DFT results

| compound | space group | case | method | result | experiment |
|---|---|---|---|---|---|
| Li3N | P6/mmm | - | PBEsol | volume 11 Å³/atom | volume = 11.36 Å³/atom (diffraction) |
| monoclinic hafnium oxide | - | - | GW (G0W0 from PBE) | computed smallest direct gap 5.757 eV | smallest direct gap = 5.61 eV (monoclinic, powder, 300 K, diffuse reflectance) |
| PtBi2 | P-3m1 | started as C2/m | PBEsol | density of states within about 0.2 eV of the Fermi level 0.631 states/eV per atom | - |
| lithium antimonate (LiSbO3) | R-3 | -4.5% biaxial strain in the (11-20) plane, other dimensions held | PBE | energy relative to the unstrained cell 28.37 meV/atom; mean in-plane stress, positive in tension -9.114 GPa | - |
| YPaO4 | I41/amd | - | PBEsol | energy of formation -3.8 eV/atom | - |
| delta-molybdenum mononitride | P63mc | -2% biaxial strain in the (0001) plane | BLYP | density of states within about 0.4 eV of the Fermi level 0.429 states/eV per atom | - |
| Sn2GeSi | R3m | +2.4% uniaxial strain along [11-20] | WC | density of states within about 0.2 eV of the Fermi level 0.196 states/eV per atom; mean Fermi velocity 5.005 10⁵ m/s | - |
| CuNiSe2 | P3m1 | - | PET-OMat-S (machine-learned potential) | volume 19 Å³/atom | - |